Computed values

According to PBE, Al2NP (P3m1) (under biaxial strain of -0.75% in the (10-10) plane) has a V/N of 15.1 Å³/atom.
According to r²SCAN, Sb (Im-3m) has a V/N of 26.9 Å³/atom. As measured, Sb (R-3m) has a volume of 30.21 Å³/atom (299 K, diffraction).
According to PBE+D3(BJ), ordered MoSe1.5Te0.5 (P3m1) (-1.2% [11-20] uniaxial strain) has a V/N of 20.6 Å³/atom.
At the PBE+D3(BJ) level, TaPtS4 (C2/m) (at 1 GPa) shows a V/N of 18.6 Å³/atom.
At the r²SCAN level, EuPtBi (P-6m2) (P = 2 GPa) (remark: doubtful: the cell isn't fully relaxed) shows a V/N of 24.8 Å³/atom.
At the r²SCAN level, Pb2HgH6 (I4/mmm) shows a V/N of 12.6 Å³/atom.
At the SevenNet-l3i5 (machine-learned potential) level, NaFeO2 (C2/m) (under biaxial strain of +0.8% in the (100) plane) shows a V/N of 11.1 Å³/atom. In the lab, unstrained NaFeO2 (Pna21) shows a volume of 13.60 Å³/atom (diffraction).
According to GFN1-xTB (tight binding), CaF2-type NiSi2 has a V/N of 15.0 Å³/atom. Measurements on it find a volume of 13.17 Å³/atom (diffraction).
According to CHGNet 0.3.0 (machine-learned potential), rock-salt HfN (Fm-3m) has a V/N of 11.6 Å³/atom. Experiment gives it a volume of 11.53 Å³/atom (diffraction).
According to PBE+D3(BJ), Mo2S2SeTe (P3m1) (-1% [0001] uniaxial strain) has a V/N of 19.2 Å³/atom.
According to GFN1-xTB (tight binding), ordered Si0.25Ge0.75 (P3m1) (under biaxial strain of -1.5% in the (0001) plane) has a V/N of 23.2 Å³/atom.
At the SevenNet-0 (machine-learned potential) level, Sr2SnPbO6 (I4/m) shows a V/N of 14.6 Å³/atom.